DFT results

Q: What does r2SCAN+U+rVV10 give for Na2CuHgBr6 (P1)?
A: The net magnetization is 0.00 μB per atom.

Task: estimate the DFT-r2SCAN result for Na2CeBiS4 (sodium cerium bismuth sulfide) (P2/m, monoclinic).
Answer: net magnetization 0.12 μB per atom

Q: What does DFT-r2SCAN give for Sc2Mn4Ga3C3 (scandium manganese gallium carbide) (C2/c, monoclinic)?
A: The net magnetization is 0.13 μB per atom.

Q: What does DFT-r2SCAN give for NpNiSi3 (neptunium nickel silicide) (I4mm, tetragonal)?
A: The net magnetization is 0.78 μB per atom.

Q: What does DFT-r2SCAN give for the Ni-Pt compound NiPt (C2/m, monoclinic)?
A: The net magnetization is 0.63 μB per atom.
Measurements on Ni0.5Pt0.5 (alloy, Fm-3m) find a saturation moment per atom of 0.22 μB (average moment per atom).

Q: What does DFT-r2SCAN give for the V-Fe-Pd compound VFe6Pd12 (R-3, rhombohedral)?
A: The net magnetization is 1.08 μB per atom.

Q: What does DFT-r2SCAN give for KO14P4Ru2 (P-1, triclinic)?
A: The net magnetization is 0.14 μB per atom.

Task: estimate the r2SCAN+rVV10 result for GdAtCl2 (C2/m).
Answer: net magnetization 0.00 μB per atom

Task: estimate the DFT-r2SCAN result for Gd5Sn3O (gadolinium tin oxide) (P63/mcm, hexagonal).
Answer: net magnetization 0.00 μB per atom

Task: estimate the DFT-r2SCAN result for Sr2YIrO6 (strontium yttrium iridium oxide) (P21/c, monoclinic).
Answer: net magnetization 0.20 μB per atom

Q: What does r2SCAN+U give for Li2MgNiF6 (R3)?
A: The net magnetization is 0.20 μB per atom.

Task: estimate the DFT-r2SCAN result for the Ti-Rh-Au compound Ti2RhAu (P4/mmm, tetragonal).
Answer: net magnetization 0.00 μB per atom

Q: What does DFT-r2SCAN give for NaMnS2 (sodium manganese sulfide) (Pmn21, orthorhombic)?
A: The net magnetization is 0.00 μB per atom.

Task: estimate the DFT-r2SCAN result for HfCrGe (P-62m).
Answer: net magnetization 0.68 μB per atom

Q: What does DFT-r2SCAN give for TlTcF6 (thallium technetium fluoride) (R-3m, rhombohedral)?
A: The net magnetization is 0.25 μB per atom.

Q: What does r2SCAN+U give for Cr2F5 (chromium fluoride) (C2/c, monoclinic)?
A: The net magnetization is 0.00 μB per atom.

Q: What does DFT-r2SCAN give for Sc4CuAuC2 (scandium copper gold carbide) (P-6m2, hexagonal)?
A: The net magnetization is 0.11 μB per atom.

Q: What does DFT-r2SCAN give for Ag2HgRuF8 (silver mercury ruthenium fluoride) (P2/m, monoclinic)?
A: The net magnetization is 0.00 μB per atom.

Task: estimate the r2SCAN+U result for CuKO4P (Cmce, orthorhombic).
Answer: net magnetization 0.00 μB per atom

Task: estimate the r2SCAN+rVV10 result for Cl2NPu2S (Pmc21, orthorhombic).
Answer: net magnetization 1.50 μB per atom

Q: What does r2SCAN+rVV10 give for KCe2AgSe4 (potassium cerium silver selenide) (Cmcm, orthorhombic)?
A: The net magnetization is 0.00 μB per atom.

Q: What does DFT-r2SCAN give for BaBiF6 (barium bismuth fluoride) (R-3m, rhombohedral)?
A: The net magnetization is 0.00 μB per atom.

Task: estimate the r2SCAN+U result for V2O3 (vanadium oxide) (Pbca, orthorhombic).
Answer: net magnetization 0.00 μB per atom

Q: What does DFT-r2SCAN give for Ta3Te4 (tantalum telluride) (C2/m, monoclinic)?
A: The net magnetization is 0.00 μB per atom.